First-principles data

formula; space group; experimental value; method; remark; result
TaMoC2; P-3m1; -; PET-OMAD-S (machine-learned potential); without LO-TO splitting; maximum zone-center phonon frequency (no LO-TO splitting) 684 1/cm
cubic perovskite potassium magnesium hydride; -; a = 4.028 Å (293 K, X-ray powder diffraction); GGA-PBEsol; -; "density 1.756 g/cm3; mean NN distance 2.152 angstrom; lattice constant a 3.975 angstrom; mean bond length between the H site and its 2 nearest neighbours 1.987 angstrom"